1. InAl2GaP4 (space group Pmm2): HSE06 calculated band gap 2.22 eV
2. KF (space group P63/mmc): r2SCAN volume 23.0 Å³ per atom; vs expt.: KF (Fm-3m): volume 19.11 Å³/atom (diffraction)
3. MgCdHg4Te6 (space group P3m1), (0001) biaxial strain, ε = +1.5%: HSE06 calculated band gap 0.36 eV
4. BTeF (space group R3m): LDA (remark: doubtful: it includes the strain energy of another functional's geometry) formation energy -1.10 eV per atom
5. NaCuS (space group P63/mmc): vdW-DF2 elastic constant C44 10.45 GPa, Poisson's ratio (Hill average) 0.304, longitudinal speed of sound in a polycrystal 4.349 km/s, transverse speed of sound in a polycrystal 2.306 km/s, elastic Debye temperature 285.4 K
6. NiPtCu8 (space group P2/m): HSE06 volume 12.2 Å³ per atom
7. Zn2SeCl2 (space group P-3m1): LDA electron effective mass 0.25 electron masses
8. Zr3GaN (space group Cmcm): optPBE-vdW volume 17.4 Å³ per atom